Computed values

tetragonal ScTi2Co3 (space group P4/mmm, #123)
functional: r2SCAN
ρ: 6.25 g/cm^3
decomposition energy (negative if stable): -5 meV/atom
cohesive energy per atom: 4.99 eV/atom
electronic density of states at the Fermi level N(EF): 0.38 per eV per atom

tetragonal LiBaInBi2 (space group I-4m2, #119)
functional: r2SCAN+rVV10
magnetic moment per atom: 0.00 Bohr magnetons per atom

rhombohedral Li2Mg3Cl8 (space group R-3m, #166)
functional: r2SCAN
magnetic moment per atom: 0.00 Bohr magnetons per atom

Mn2CoSi (space group I-4m2), (100) surface
functional: r2SCAN
surface energy σ: 2.15 J m⁻²

Y3ZnIn2 (space group P-3m1), (01-12) surface
functional: r2SCAN
WF: 3.46 eV

K2NaAlO3 (space group C2/m)
functional: the RPA on the volume (on PBEsol's orbitals)
V0 (RPA): 15.92 A^3/atom

monoclinic KBiP2S6 (space group P21, #4)
functional: r2SCAN+rVV10
ρ: 3.49 g/cm^3
decomposition energy (negative if stable): -24 meV/atom
cohesive energy per atom: 3.54 eV/atom

IrAg8 (space group I4/mmm), (100) surface
functional: r2SCAN
surface energy σ: 1.13 J m⁻²

monoclinic K2Ag2SnSe4 (space group P2/c, #13)
functional: HSE06
calculated bandgap energy: 1.79 eV
lab value: K2Ag2SnSe4 (monoclinic): band gap 1.8 eV (single crystal)

monoclinic Ba4Mg(CN2)4F2 (space group P21/c, #14)
functional: diffusion Monte Carlo on cohesion (with LDA's fixed nodes, against r2SCAN)
diffusion Monte Carlo correction to the cohesive energy: -0.03 eV/atom

HfMoSb4 (space group Cm)
functional: PBE0
ΔEf: -0.30 eV/atom

monoclinic lead sesquioxide (Pb2O3) (space group P21/c, #14)
functional: G₀W₀@r2SCAN (with r2SCAN's spin-orbit coupling added)
calculated direct bandgap Eg,dir (G0W0 with SOC): 2.31 eV
calculated direct QP gap minus fundamental QP gap (G_0W_0, SOC included): 0.09 eV

monoclinic Sb2C4O5F12 (space group C2/c, #15), (010) surface
functional: r2SCAN+D4
surface energy σ: 0.10 J m⁻²

InSiS3 (space group P1), reaction: release_S
functional: the RPA on a reaction (on r2SCAN's orbitals)
RPA reaction energy for release of solid S: 1.17 eV per S atom

Sc7In3N2 (space group Cmmm)
functional: the RPA on the bulk modulus (on r2SCAN's orbitals)
bulk modulus in the random-phase approximation: 103 GPa

monoclinic BaAs3 (space group C2/m, #12)
functional: optB86b-vdW
volume: 27.2 A^3/atom

tetragonal Al2SbP (space group I-42d, #122)
functional: HSE06
calculated minimum direct band gap: 1.80 eV

TaBO4 (space group I41/amd), (101) surface
functional: r2SCAN
surface energy σ: 1.00 J m⁻²

FeAl6Si2 (space group P-62m)
functional: r2SCAN
volume: 15.2 A^3/atom

orthorhombic CaV3O7 (space group Pnma, #62)
functional: r2SCAN
volume: 13.0 A^3/atom
lab value: volume 12.97 Å³/atom (125 K, diffraction)

tetragonal SnVO4 (space group I41md, #109), double counting: following, bands: pbesol, kelvin: 600
functional: PBEsol+DMFT at 600 K
relative DMFT spectral weight of the magnetic ions at the poorer gap edge (taken as 0 for no gap or a gap set by a wide band): 85 %

tetragonal Ti5SnSb2 (space group I4/mcm, #140)
functional: r2SCAN
bulk elastic modulus: 123 GPa

hexagonal Ti10Sn3Sb3 (space group P-62m, #189)
functional: r2SCAN
ΔEf: -0.47 eV/atom

hexagonal KSnSb (space group P63mc, #186), (10-12) surface
functional: r2SCAN
remark: may be polar
surface energy σ: 0.46 J m⁻²

monoclinic ScInTe3 (space group C2/m, #12)
functional: r2SCANh
volume: 33.6 A^3/atom

monoclinic Sc5Al (space group P21/m, #11)
functional: the RPA on formation and cohesion (on r2SCAN's orbitals)
random-phase-approximation (RPA) formation energy: -0.158 eV/atom
atomisation energy per atom within the random phase approximation (RPA): 3.98 eV/atom

tetragonal Hf2ZrGeO8 (space group I-42m, #121), (100) surface
functional: r2SCAN+rVV10
surface energy σ: 1.92 J m⁻²

LiSi2N3 (space group Cmc21)
functional: derived from r2SCAN and from AFQMC on cohesion (with the RPA's size correction)
volumetric cohesive energy from auxiliary-field quantum Monte Carlo: 0.5798 eV/Å³

Sr3Al2O6 (space group I4/mmm)
functional: diffusion Monte Carlo on cohesion (with LDA's fixed nodes, against r2SCAN)
diffusion Monte Carlo correction to the cohesive energy: -0.02 eV/atom

Pt5AgSi (space group P4/mmm), (111) surface
functional: r2SCAN
WF: 5.14 eV

orthorhombic Fe3Pt4Al (space group Pmmm, #47)
functional: r2SCAN+DMFT at 600 K with a fixed double counting
relative DMFT spectral weight of the magnetic ions at the poorer gap edge (taken as 0 for no gap or a gap set by a wide band): 0.00 %

SrLaTe2 (space group P-3m1)
functional: the RPA on formation and cohesion (on r2SCAN's orbitals)
random-phase-approximation (RPA) formation energy: -1.83 eV/atom